Computed values

Formula  Symmetry  Case  measured  Functional  Remark  Result
ZrO2  P42/nmc  -  Young's modulus 200 GPa (TZP ceramic); ZrO2 (monoclinic, P21/c): shear modulus 96.5 GPa  DFT-r2SCAN  -  G_Hill 71.08 GPa; VRH-averaged elastic modulus E 189.6 GPa; elastic modulus C11 375.9 GPa; elastic modulus C12 228.5 GPa; elastic modulus C13 64.53 GPa
In₅PSb₄  R3m  -  -  DFT (LDA)  doubtful  electronic density of states near the Fermi level (within about 0.2 eV) 0.040 states/eV per atom
ZrHfSi₂  Pmmm  -  -  revPBE  doubtful: it includes the strain energy of another functional's geometry  formation energy from the elements -0.51 eV atom⁻¹
AgCuIn₂  P3m1  -  -  DFT-PBEsol  -  volume per atom 19.2 Å³/atom
Pd₃Cd₃As₂  Pm  -  -  PET-OMAD-S (machine-learned potential)  doubtful: it relaxed to a cell whose proportions differ from the given one's by over 8%  lowest optical phonon frequency at Γ (imaginary shown as negative) 63.36 cm⁻¹
YSc2In2N5  R-3m  -  -  MACE-MPA-0 (machine-learned potential)  -  elastic modulus C44 82.28 GPa; Poisson's ratio (Voigt–Reuss–Hill average) 0.253; polycrystalline longitudinal sound velocity 6.739 km s⁻¹; transverse sound velocity vt of the polycrystalline aggregate 3.876 km s⁻¹; θD from elastic constants 548.9 K
Ag₂PdSn  Pm  -  -  SevenNet-0 (machine-learned potential)  -  formation energy from the elements -0.21 eV atom⁻¹
Li₅TaO₅  C2/m  ε_[100] = -1.6%, uniaxial  -  rSCAN  -  volume per atom 9.6 Å³/atom
NaCa2Ta3O10  P4/mmm  -  -  MACE-MPA-0 (machine-learned potential)  without LO-TO splitting  highest optical phonon frequency at Γ 919 cm⁻¹
LaAgW2O8  C2/m  -3% biaxial strain in the (001) plane  -  HSE06@PBE  -  theoretical bandgap 4.54 eV
cubic BaTiO3  Pm-3m  -  BaTiO3 (P4mm): highest zone-centre phonon 515 cm⁻¹ (single crystal, Raman)  DFT-PBE  without LO-TO splitting  highest optical phonon frequency at Γ 452 cm⁻¹
In₂Ga₂SSe₃  -  2D sheet  -  DFT-HSE06  -  theoretical direct gap Eg,dir 2.475 eV
inverse spinel magnesium orthostannate  Imma  -  -  DFT (LDA)  -  volume per atom 11.4 Å³/atom
pentaniobium trisilicide  I4/mcm  -  formation enthalpy -452.2 kJ/mol  rev-vdW-DF2  doubtful: it includes the strain energy of another functional's geometry  formation energy from the elements -0.67 eV atom⁻¹
BaSrZr₂Se₆  P6̄m2  -  -  SevenNet-0 (machine-learned potential)  -  volume per atom 28.6 Å³/atom
LiMo₃O₄  Cmmm  at p = 20 GPa  -  DFT (LDA)  -  electronic density of states near the Fermi level (within about 0.2 eV) 0.430 states/eV per atom
Cd5Se2Te3  R3m  -  -  DFT-PBEsol  doubtful: it includes the strain energy of another functional's geometry  formation energy from the elements -0.41 eV atom⁻¹
Ag2CdSiSe4  Aem2  -  -  MACE-MPA-0 (machine-learned potential)  -  K0 43 GPa
ScGeBiSe₄  -  2D sheet  -  DFT-r2SCAN  doubtful  IP 6.56 eV
LiPt  Pm3̄m  -  LiPt (P-6m2): volume 13.62 Å³/atom (diffraction)  AM05  -  volume per atom 12.3 Å³/atom
CsCl-type CeMg  -  -  volume 29.61 Å³/atom (diffraction)  DFT-PBE  -  volume per atom 28.5 Å³/atom
Pb₂ZnTe₃  P3̄m1  -  -  DFT-r2SCAN  -  volume per atom 30.8 Å³/atom
InAlNSb  R3m  -1% biaxial strain in the (0001) plane  -  DFT-r2SCAN  doubtful  average band velocity magnitude at EF 4.334 10⁵ m/s
NaSrGa₆  P4/mmm  -  -  MACE-MPA-0 (machine-learned potential)  -  G_Hill 18.23 GPa; VRH-averaged elastic modulus E 46.55 GPa; elastic modulus C11 53.28 GPa; elastic modulus C12 21.68 GPa; elastic modulus C13 27.91 GPa; elastic modulus C33 51.11 GPa
berlinite (aluminum phosphate)  -  -  volume 12.86 Å³/atom (diffraction)  DFT-r2SCAN  -  volume per atom 12.9 Å³/atom
rock-salt SiC  Fm-3m  -  SiC (3C (zinc blende), F-43m): highest zone-centre phonon 797.5 cm⁻¹ (292 K, FTIR reflectance)  DFT-PBEsol  without LO-TO splitting  highest optical phonon frequency at Γ 422 cm⁻¹
HZO  Pc  -  -  DFT-PBEsol  -  volume per atom 11.1 Å³/atom
Ta₂Mo₃Co₃  Amm2  at p = 10 GPa  -  DFT-PBE  -  electronic density of states near the Fermi level (within about 0.2 eV) 1.209 states/eV per atom
copper gallium oxide  R3m  uniaxial ε_[112̄0] = +2.25%, ε⊥ = 0  -  DFT-PBEsol  -  electronic density of states near the Fermi level (within about 0.2 eV) 0.353 states/eV per atom; E_strain 3.464 meV atom⁻¹; tension-positive uniaxial stress 4.184 GPa
ZrNiAl  P6̄2m  biaxially strained by -3% in the (0001) plane  -  DFT-PBEsol  doubtful  E_strain 4.642 meV atom⁻¹
CdZnSeTe  R3m  -1.2% biaxial strain in the (10-10) plane  -  DFT (LDA)  -  lowest optical phonon frequency at Γ (imaginary shown as negative) 31.29 cm⁻¹
Ru11Co  Pmm2  -  -  LAK  -  electronic density of states near the Fermi level (within about 0.4 eV) 0.873 states/eV per atom; spin polarization near EF 0.51 %; largest on-site spin moment 1.961 μB